In experiments on Ge3N4 (P63/m), the bulk modulus is 218 GPa (β). beta-Ge3N4 was studied in r2SCAN+rVV10, where its B_0 equals 202 GPa.
the Na-Mg-Tl compound Na2MgTl (space group F-43m) was studied in r2SCAN, where its B_0 equals 22 GPa.
ZnV2O4 (zinc vanadium oxide) (space group I4_1/a) was studied in r2SCAN+U, where its B_0 equals 188 GPa.
Within r2SCAN+rVV10, LiSr4CuO4(CO3)2 (space group I-42m) is found to have a B_0 of 91 GPa.
the Ac-Pt-Zn compound AcPt2Zn4 (space group P4_2/mnm) was studied in r2SCAN, where its B_0 equals 107 GPa.
Within r2SCAN, the Pd-Au compound PdAu3 (space group I4/mmm) is found to have a B_0 of 161 GPa.
CuTlAs (copper thallium arsenide) (space group P4/nmm) was studied in r2SCAN, where its B_0 equals 31 GPa.
Fe2B2O5 (space group P-1) was studied in r2SCAN+U, where its B_0 equals 130 GPa.
Within r2SCAN+rVV10, Bi4O4Se3 (space group Cm) is found to have a B_0 of 76 GPa.
Within r2SCAN+rVV10, Sn4SbTe3 (space group R-3m) is found to have a B_0 of 49 GPa.
the Hf-Ti-Bi compound HfTi4Bi4 (space group I4/m) was studied in PBEsol, where its B_0 equals 65 GPa.
Within r2SCAN+U, melilite Sr2CoGe2O7 is found to have a B_0 of 85 GPa.
SrNb2O6 (strontium niobium oxide) (space group C2/c) was studied in r2SCAN+rVV10, where its B_0 equals 121 GPa.
Pd8CuGe2 (palladium copper germanide) (space group Immm) was studied in r2SCAN, where its B_0 equals 169 GPa.
CsBi3Se5 (cesium bismuth selenide) (space group Pnma) was studied in r2SCAN+rVV10, where its B_0 equals 28 GPa.
Within r2SCAN+rVV10, Sr5MoN5 (strontium molybdenum nitride) (space group C2/m) is found to have a B_0 of 47 GPa.
GaSCl (space group Pca2_1) was studied in r2SCAN+rVV10, where its B_0 equals 20 GPa.
Sc8C2N3 (space group C2/m) was studied in r2SCAN, where its B_0 equals 130 GPa.
In experiments on InAs (F-43m), the bulk modulus is 57.9 GPa (from measured elastic constants). Within r2SCAN, zinc-blende InAs (space group F-43m) is found to have a B_0 of 57 GPa.
Within r2SCAN+rVV10, CsLaCdTe3 (space group Cmcm) is found to have a B_0 of 20 GPa.
the Y-Re-Ru compound Y2Re3Ru (space group P6_3/mmc) was studied in r2SCAN, where its B_0 equals 202 GPa.
Within r2SCAN+rVV10, Ga2GeS (space group I-42d) is found to have a B_0 of 67 GPa.
Within r2SCAN, CdIn2GeN4 (space group I-42m) is found to have a B_0 of 150 GPa.
Within r2SCAN, Ti3W2O12 (titanium tungsten oxide) (space group Pbcn) is found to have a B_0 of 62 GPa.
As measured, LaTe (Fm-3m) has a bulk modulus of 60.6 GPa. rock-salt LaTe was studied in r2SCAN+rVV10, where its B_0 equals 61 GPa.
Within r2SCAN, the Mg-Cu-Zn compound Mg2Cu3Zn (space group P6_3/mmc) is found to have a B_0 of 98 GPa.
Within r2SCAN+rVV10, the Ac-Hg-In compound AcHg2In (space group Cmcm) is found to have a B_0 of 58 GPa.
Within r2SCAN, Cd2MnTe3 (cadmium manganese telluride) (space group Imm2) is found to have a B_0 of 40 GPa.
Fe8Co2Si (space group C2/m) was studied in r2SCAN, where its B_0 equals 184 GPa.
Within r2SCAN, CsLuCdTe3 (space group Cmcm) is found to have a B_0 of 20 GPa.
Within r2SCAN+rVV10, WTeSe (space group P-3m1) is found to have a B_0 of 43 GPa.
Within r2SCAN, La3Pd7Ge4 (space group C2/m) is found to have a B_0 of 108 GPa.